First-principles data

According to r²SCAN+D3(BJ), a 2D sheet of trigonal H2 Mg2 O3 [P-3m1] (2 layers) has an electron affinity of 0.54 eV.
According to LDA, P substituting for S (site 1 of 4) in GaS [P63mc] (1 in 24) (remark: doubtful) has a net spin moment of the cell of 0.000 μB and a largest spin moment on one atom of 0.000 μB.
At the PBE level, a substitutional Sb impurity at the Nb site (site 1 of 2) in monoclinic ordered Ta0.25Nb0.75Se2 [P2/m] (1 in 6) (remark: doubtful: it includes the strain energy of another functional's geometry) shows a substitution energy of 1.86 eV.
According to PBEsol, the monoclinic Au1 Cu2 Sn3 (110) surface [C2/m] (8.2 Å film) has a work function of 4.45 eV.
According to LDA, a (11-20)-oriented slab of B2 Cr1 (about 7 Å thick, with V for the outermost Cr) (remark: doubtful) has a work function of 5.54 eV.
According to PBEsol, the monoclinic Cd1 O3 Pd1 (010) surface [Cc] (14.2 Å film) has a theoretical band gap of 0.00 eV.
According to r²SCAN, the (001) surface of CoPdSi2 [P21] (9.2 Å film) has a density of states at the Fermi level of 0.603 states/eV per atom.
At the rev-vdW-DF2 level, a 2D sheet of monoclinic Ge1 S3 Se3 Sn2 [Cm] (2 layers) shows a hole mass (harmonic mean over directions) of 0.530 m_e.
At the PBEsol level, orthorhombic InS [Pnnm] shows a lattice constant a of 4.361 Å, a lattice constant b of 10.66 Å, a lattice constant c of 3.942 Å, a density of 5.323 g/cm³, a mean distance to the nearest neighbour of 2.513 Å and a mean distance from S to its 3 nearest neighbours of 2.551 Å. Measurements on it find a = 4.451, b = 10.65, c = 3.946 Å (orthorhombic, single crystal, 275 K, single-crystal X-ray diffraction, on the paper's own axes) and a density of 5.18 g/cm³.
At the PBEsol+D3 level, cubic ordered BaSe0.75S0.25 [Pm-3m] shows a volume of 33.9 Å³ per atom.
At the optB88-vdW level, hexagonal ordered In0.5Ga0.5Se [P63mc] shows a mean electron effective mass of 0.07 electron masses.
At the HSE06 level, MnSe [C2/m] (under +2% of biaxial strain in the (11-20) plane) shows a largest spin moment on one atom of 4.421 μB.
According to PBE, neutral interstitial H in monoclinic ordered WGe0.75Si1.25 [Cm] (36-atom cell) has a density of states within about 0.4 eV of the Fermi level of 0.176 states/eV per atom.
According to LDA, a (11-20)-oriented slab of N1 W1 (about 7 Å thick) has a work function of 4.83 eV.
At the PBEsol level, the (10-10) surface of InAl2 [P-3m1] (8.0 Å film) shows a surface energy of 0.69 J/m².
According to PBE, the monoclinic Ba1 C1 Cl1 N1 S1 (010) surface [P21/m] (11.4 Å film) has an electron affinity of 1.65 eV.
At the PET-OMat-S (machine-learned potential) level, monoclinic Ni5 Pd3 [Pm] shows a formation energy of 0.08 eV per atom.
At the PBEsol level, Si3CGe2 [I-4m2] shows a volume of 16.9 Å³ per atom.
According to LDA, a 2D sheet of trigonal Cl1 Cu1 P1 Sb1 [P3m1] (1 layer) (remark: doubtful) has an electron affinity of 5.52 eV.
According to PBEsol, a substitutional Al impurity at the C site (next to 1 C) in cubic C5 Si3 [P-43m] (1 in 40) has a theoretical widest gap near the Fermi level of 0.232 eV.
At the HSE06 level, monoclinic ordered PbSe0.2Te0.8 [C2/m] shows a theoretical band gap of 1.19 eV.
According to SevenNet-l3i5 (machine-learned potential), orthorhombic In2 Ni1 Pd1 Zn2 Zr4 [Amm2] (remark: doubtful: it relaxed to a cell whose proportions differ from the given one's by over 8%) has a volume of 19.2 Å³ per atom.
At the PBEsol level, a substitutional Sn impurity at the Fe site in B2 CoFe [Pm-3m] (1 in 16) shows a net spin moment of the cell of 67.31 μB and a largest spin moment on one atom of 2.719 μB.
According to SevenNet-l3i5 (machine-learned potential), a neutral Hf vacancy defect in t-HfO2 (24-atom cell, O-rich) has a formation energy of 5.98 eV.